First-principles data

Crystal & Symmetry & System & Functional & Result & measured \\
\hline
MgCdS2 & P3m1 & - & PET-MAD-S 1.6+D3(BJ) (machine-learned potential) & lattice thermal conductivity (κxx + κyy + κzz)/3 at 300 K 13.13 W/m·K; κph(300 K) perpendicular to the c axis 14.48 W/m·K; lattice thermal conductivity in the c direction at 300 K 10.41 W/m·K; orientation-averaged phonon thermal conductivity at 300 K for isotopically pure material 13.65 W/m·K & - \\
rock-salt sodium bromide & - & - & PBEsol & lattice thermal conductivity (κxx + κyy + κzz)/3 at 300 K 2.943 W/m·K; orientation-averaged phonon thermal conductivity at 300 K for isotopically pure material 2.959 W/m·K & thermal conductivity 2.5 W/(m K) (polycrystal, 273 K, pressed at 8000 atm) \\
ScCuS2 & P3m1, trigonal & - & PET-MAD-S 1.6 (machine-learned potential) & lattice thermal conductivity (κxx + κyy + κzz)/3 at 300 K 4.395 W/m·K; κph(300 K) perpendicular to the c axis 4.776 W/m·K; lattice thermal conductivity in the c direction at 300 K 3.632 W/m·K; orientation-averaged phonon thermal conductivity at 300 K for isotopically pure material 4.416 W/m·K & - \\
zinc-blende AlP & F-43m & -2% uniaxial strain along [001] & PET-OMAD-S (machine-learned potential) & lattice thermal conductivity (κxx + κyy + κzz)/3 at 300 K 85.79 W/m·K; κph(300 K) perpendicular to the c axis 87.27 W/m·K; lattice thermal conductivity in the c direction at 300 K 82.82 W/m·K; orientation-averaged phonon thermal conductivity at 300 K for isotopically pure material 85.79 W/m·K & unstrained AlP (sphalerite, F-43m): thermal conductivity 92 W/(m K) (300 K); unstrained AlP (zincblende, F-43m): thermal conductivity 0.9 W/(cm K), thermal conductivity 90 W/(m K) (298 K) \\
zinc-blende boron monophosphide & F-43m, cubic & -1% uniaxial strain along [110] & PET-MAD-S 1.6 (machine-learned potential) & lattice thermal conductivity (κxx + κyy + κzz)/3 at 300 K 482.2 W/m·K; orientation-averaged phonon thermal conductivity at 300 K for isotopically pure material 532.5 W/m·K & unstrained BP (F-43m): thermal conductivity 540 W/(m K) \\
GaAlAs2 & P3m1 & at 2 GPa & PET-OMat-S+D3(BJ) (machine-learned potential) & lattice thermal conductivity (κxx + κyy + κzz)/3 at 300 K 34.77 W/m·K; κph(300 K) perpendicular to the c axis 36.73 W/m·K; lattice thermal conductivity in the c direction at 300 K 30.84 W/m·K; orientation-averaged phonon thermal conductivity at 300 K for isotopically pure material 35.23 W/m·K & Al0.5Ga0.5As (alloy, F-43m) at ambient pressure: thermal conductivity 11 W/(m K) (alloy) \\
half-Heusler ScNiSb & - & - & PET-OMat-S (machine-learned potential) & lattice thermal conductivity (κxx + κyy + κzz)/3 at 300 K 12.39 W/m·K; orientation-averaged phonon thermal conductivity at 300 K for isotopically pure material 12.76 W/m·K & thermal conductivity 8.1 W/(m K) (295 K, measured total) \\
marcasite-type FeSe2 & Pnnm & at 6 GPa & PET-OMat-S (machine-learned potential) & lattice thermal conductivity (κxx + κyy + κzz)/3 at 300 K 35.63 W/m·K; orientation-averaged phonon thermal conductivity at 300 K for isotopically pure material 42.90 W/m·K & FeSe2 (Pnnm) at ambient pressure: thermal conductivity 7.96 W/(m K) (polycrystal, 99.7% dense, 300 K, less the electrons' part, laser flash) \\
ordered In0.5Al0.5Sb & P-4m2, tetragonal & - & PET-OMat-S (machine-learned potential) & lattice thermal conductivity (κxx + κyy + κzz)/3 at 300 K 13.54 W/m·K; κph(300 K) perpendicular to the c axis 14.37 W/m·K; lattice thermal conductivity in the c direction at 300 K 11.89 W/m·K; orientation-averaged phonon thermal conductivity at 300 K for isotopically pure material 13.63 W/m·K & - \\
AgScO2 & P6_3/mmc, hexagonal & - & PET-OMAD-S (machine-learned potential) & lattice thermal conductivity (κxx + κyy + κzz)/3 at 300 K 16.53 W/m·K; κph(300 K) perpendicular to the c axis 14.76 W/m·K; lattice thermal conductivity in the c direction at 300 K 20.07 W/m·K; orientation-averaged phonon thermal conductivity at 300 K for isotopically pure material 16.58 W/m·K & - \\
LuBi2O4Br & P4/mmm, tetragonal & - & PET-OMat-S+D3(BJ) (machine-learned potential) & lattice thermal conductivity (κxx + κyy + κzz)/3 at 300 K 6.255 W/m·K; κph(300 K) perpendicular to the c axis 8.829 W/m·K; lattice thermal conductivity in the c direction at 300 K 1.106 W/m·K; orientation-averaged phonon thermal conductivity at 300 K for isotopically pure material 6.283 W/m·K & - \\
In2AlN3 & P-3m1, trigonal & - & PET-OMat-S (machine-learned potential) & lattice thermal conductivity (κxx + κyy + κzz)/3 at 300 K 4.858 W/m·K; κph(300 K) perpendicular to the c axis 4.650 W/m·K; lattice thermal conductivity in the c direction at 300 K 5.274 W/m·K; orientation-averaged phonon thermal conductivity at 300 K for isotopically pure material 4.860 W/m·K & - \\
rock-salt strontium monotelluride & - & - & PBEsol & lattice thermal conductivity (κxx + κyy + κzz)/3 at 300 K 9.225 W/m·K; orientation-averaged phonon thermal conductivity at 300 K for isotopically pure material 9.520 W/m·K & - \\
B4PN3 & P-43m & - & PET-OMat-S (machine-learned potential) & lattice thermal conductivity (κxx + κyy + κzz)/3 at 300 K 125.8 W/m·K; orientation-averaged phonon thermal conductivity at 300 K for isotopically pure material 139.6 W/m·K & - \\
T2-MgAl2C2 & P-3m1 & at 4 GPa & PET-OMat-S (machine-learned potential) & lattice thermal conductivity (κxx + κyy + κzz)/3 at 300 K 20.84 W/m·K; κph(300 K) perpendicular to the c axis 22.50 W/m·K; lattice thermal conductivity in the c direction at 300 K 17.50 W/m·K; orientation-averaged phonon thermal conductivity at 300 K for isotopically pure material 21.55 W/m·K & - \\
GaAl2N3 & P-3m1, trigonal & - & PET-MAD-S 1.6 (machine-learned potential) & lattice thermal conductivity (κxx + κyy + κzz)/3 at 300 K 15.99 W/m·K; κph(300 K) perpendicular to the c axis 16.38 W/m·K; lattice thermal conductivity in the c direction at 300 K 15.20 W/m·K; orientation-averaged phonon thermal conductivity at 300 K for isotopically pure material 16.07 W/m·K & - \\